Bi2CsRbSr2 (P4mm) was studied in DFT (PBEsol), where its mean atomic volume equals 47.5 A^3/atom.
Within DFT (PBEsol), Pb2H2O2ClBr (P3m1) is found to have a mean atomic volume of 19.0 A^3/atom.
Al5GaN5Sb (P3m1) was studied in DFT (PBEsol), where its mean atomic volume equals 12.8 A^3/atom.
Within r2SCAN meta-GGA, LuMgNi2P2 (P-3m1) is found to have a mean atomic volume of 15.2 A^3/atom.
K2N4TiW (I-4) was studied in MACE-MPA-0 (machine-learned potential), where its mean atomic volume equals 18.0 A^3/atom.
Within SG4, NiLa3O (Pm-3m) is found to have a mean atomic volume of 23.2 A^3/atom.
As measured, BiKSe2 (R-3m) at ambient pressure has a volume of 30.22 Å³/atom (298 K, diffraction). Within MACE-MPA-0+D3(BJ) (machine-learned potential), BiKSe2 (R3m) (at 6 GPa) is found to have a mean atomic volume of 26.8 A^3/atom.
CaMg2Te3 (Immm) was studied in HSE06 hybrid DFT, where its mean atomic volume equals 28.2 A^3/atom.
Pb4SSeTe2 (Pmm2) was studied in DFT-LDA, where its mean atomic volume equals 29.5 A^3/atom.
Within DFT (PBEsol), AlAs2Ga (P3m1) (+0.5% biaxial strain in the (0001) plane) is found to have a mean atomic volume of 23.0 A^3/atom.
AuHfZn2 (Fm-3m) was studied in vdW-DF-cx, where its mean atomic volume equals 16.0 A^3/atom.
Within DFT (PBEsol), MgNOSc (P4/mmm) (at 5 GPa) is found to have a mean atomic volume of 10.2 A^3/atom.
Within MS2, Au2InAl3 (P-4m2) is found to have a mean atomic volume of 19.3 A^3/atom.
HfSSe (P3m1) (at 8 GPa) was studied in HSE06+D3(BJ), where its mean atomic volume equals 19.6 A^3/atom.
HfZr3Cl8 (R3m) was studied in BEEF-vdW, where its mean atomic volume equals 22.7 A^3/atom.
Within HSEsol, Na3MnH6 (R-3) (-2.4% biaxial strain in the (11-20) plane) is found to have a mean atomic volume of 10.2 A^3/atom.
K4P2PtS8 (P-1) was studied in DFT (PBEsol), where its mean atomic volume equals 25.8 A^3/atom.
CdPbSe2 (Pmc21) was studied in PET-OMAD-S (machine-learned potential), where its mean atomic volume equals 31.7 A^3/atom.
In the lab, TiIr3 (Pm-3m) shows a volume of 14.36 Å³/atom (diffraction). L12 TiIr3 (Pm-3m) was studied in HSE06 hybrid DFT, where its mean atomic volume equals 14.1 A^3/atom.
Within DFT (PBEsol), NbMo4Si (Amm2) (+1% uniaxial strain along [001]) is found to have a mean atomic volume of 15.2 A^3/atom.
Sn4Ge (I4/m) was studied in MACE-MPA-0 (machine-learned potential), where its mean atomic volume equals 25.8 A^3/atom.
Experimentally, AgCNO (R-3) at ambient pressure has a volume of 16.27 Å³/atom (diffraction). trigonal silver fulminate (AgCNO) (R-3) (at 12 GPa) was studied in HSE06 hybrid DFT, where its mean atomic volume equals 12.8 A^3/atom.
Experiment gives unstrained Bi2S3 (Pnma) a volume of 25.36 Å³/atom (diffraction). bismuth sulphide (Bi2S3) (R-3c) (+1.6% uniaxial strain along [0001]) was studied in SevenNet-0 (machine-learned potential), where its mean atomic volume equals 28.2 A^3/atom.
Within AM05, CaCu2Ni (R3m) is found to have a mean atomic volume of 17.1 A^3/atom.